Simulation summary

[DFT-HSE06] Mn₂ErO₅ [Pbam, No. 55]: volume = 10.7 Å³ per atom [measured: volume = 10.78 Å³/atom (diffraction)]
[r2SCAN+D4] ScSbSe₃ [R3m, No. 160]: volume = 25.6 Å³ per atom
[DFT-r2SCAN] Co7Al3 [C2/m]: volume = 11.4 Å³ per atom
[r2SCAN+rVV10] Sn₂Ge₄Te₇ [R3̄m, No. 166]: volume = 28.9 Å³ per atom
[DFT-r2SCAN] Sr₂SiS₄ [P2₁/m, No. 11]: volume = 24.6 Å³ per atom
[DFT-r2SCAN] Ga₈Si₇CO₂₈ [P1, No. 1]: volume = 10.7 Å³ per atom
[r2SCAN0] InCa₈Sr₂₃O₃₂ [P4/mmm, No. 123]: volume = 16.1 Å³ per atom
[r2SCAN+rVV10] Mo₂AlRbO₈ [P3̄m1, No. 164]: volume = 16.2 Å³ per atom
[DFT-r2SCAN] Pd₁₈Si₉F [P3, No. 143], non-spin-polarized: volume = 14.1 Å³ per atom
[r2SCAN+rVV10] Cd₃MgTe₄ [Amm2, No. 38]: volume = 34.5 Å³ per atom
[DFT-r2SCAN] Sn₇Ga₈CoF₄₀ [C2, No. 5]: volume = 14.2 Å³ per atom
[HSE06+D3] In₂CuAsTe₂ [I4̄m2, No. 119]: volume = 28.4 Å³ per atom